First-principles data

BEEF-vdW run on tetragonal In3GaAs4 (indium gallium arsenide) in No. 139 finished: calculated energy gap = 0.00 eV [measured: In3GaAs4 (alloy, F-43m): band gap = 0.57 eV (13 K, photoluminescence)]
DFT-PBEsol run on L12 VCo3 finished: calculated energy gap = 0.00 eV
r²SCAN+D3(BJ) run on monoclinic MgSn2O3 (magnesium tin oxide) in No. 12, -1% biaxial strain in the (001) plane finished: calculated energy gap = 1.85 eV
DFT-HSE06 run on trigonal Na2MnF6 (sodium manganese fluoride) in No. 162, spins alternating (0001) planes finished: calculated energy gap = 5.62 eV
SOGGA run on V5C6 in Cmmm finished: calculated energy gap = 0.00 eV
revTPSS run on tetragonal Zr5Te4 (zirconium telluride) in No. 87, -1.5% biaxial strain in the (001) plane finished: calculated energy gap = 0.00 eV
HSE12s run on trigonal Mg3Mn3Se2Te4 in No. 156 finished: calculated energy gap = 1.68 eV
DFT-PBEsol run on trigonal PbFe2Cl6 (lead iron chloride) in No. 162 finished: calculated energy gap = 0.00 eV
HISS run on rhombohedral Ba2PtAl intermetallic in No. 160 finished: calculated energy gap = 0.00 eV
r²SCAN+D3(BJ) run on triclinic C22H18Cl2N2Pd in No. 2 finished: calculated energy gap = 2.74 eV
DFT-HSE06 run on monoclinic PtPdV6Si4 (platinum palladium vanadium silicide) in No. 6, -3% uniaxial strain along [010] finished: calculated energy gap = 0.00 eV
DFT-r2SCAN run on InGa5P2As4 in P3m1 finished: calculated energy gap = 0.48 eV
DFT-HSE06 run on hexagonal ScMnSnN (scandium manganese tin nitride) in No. 187 finished: calculated energy gap = 0.00 eV
HSE06+D3 run on monoclinic C9H4IN3S2 in No. 14 finished: calculated energy gap = 2.33 eV
B3PW91 run on triclinic C11H13ClN2O in No. 2 finished: calculated energy gap = 4.55 eV
DFT-HSE06 run on triclinic Y2Au2ZnHg2 intermetallic in No. 2, P-1 order with 75% unlike pairs finished: calculated energy gap = 0.00 eV
optB88-vdW run on monoclinic In4AlP2Sb3 in No. 5 finished: calculated energy gap = 0.00 eV
DFT-HSE06 run on rhombohedral TmCsTe2 (thulium cesium telluride) in No. 166, on the lattice of TmTlTe2 (remark: doubtful) finished: calculated energy gap = 1.54 eV
HSE06+D3(BJ) run on monoclinic C6H6IN in No. 11 finished: calculated energy gap = 4.59 eV
DFT-r2SCAN run on HfSn3O8 in P2, at 6 GPa finished: calculated energy gap = 3.32 eV
HISS run on YRuPO in P4/nmm, +1% biaxial strain in the (001) plane finished: calculated energy gap = 0.00 eV
DFT-HSE06 run on rhombohedral MgTiBr6 (magnesium titanium bromide) in No. 148 finished: calculated energy gap = 2.30 eV
OFR2 run on tetragonal Sr2Zn4GeSi3 in No. 115, +2% biaxial strain in the (001) plane finished: calculated energy gap = 0.00 eV
DFT-HSE06 run on tetragonal K2GeI4 in No. 139 finished: calculated energy gap = 1.12 eV
DFT-HSE06 run on orthorhombic CoFe intermetallic in No. 62, on the lattice of CoRh finished: calculated energy gap = 0.00 eV [measured: unstrained CoFe (phase not stated): band gap = 0 eV (metallic, no gap)]
DFT-PBEsol run on orthorhombic Mg2Co5O7 (magnesium cobalt oxide) in No. 44 finished: calculated energy gap = 0.00 eV
DFT-HSE06 run on rhombohedral Pb4P5N3 in No. 146 finished: calculated energy gap = 0.00 eV
mBJ run on Lu3ScO6 in R-3 finished: calculated energy gap = 5.94 eV
DFT-HSE06 run on Ga5AlAs4Sb2 in P3m1, +1.2% biaxial strain in the (0001) plane finished: calculated energy gap = 0.24 eV
DFT-HSE06 run on tetragonal MgMnSe2 (magnesium manganese selenide) in No. 115, at 1.5 GPa finished: calculated energy gap = 2.55 eV
BEEF-vdW run on CsMnVF6 in P312 finished: calculated energy gap = 0.00 eV
rMGGAC run on tetragonal MgLaIrGe2 (magnesium lanthanum iridium germanide) in No. 119, +2.4% uniaxial strain along [001] finished: calculated energy gap = 0.00 eV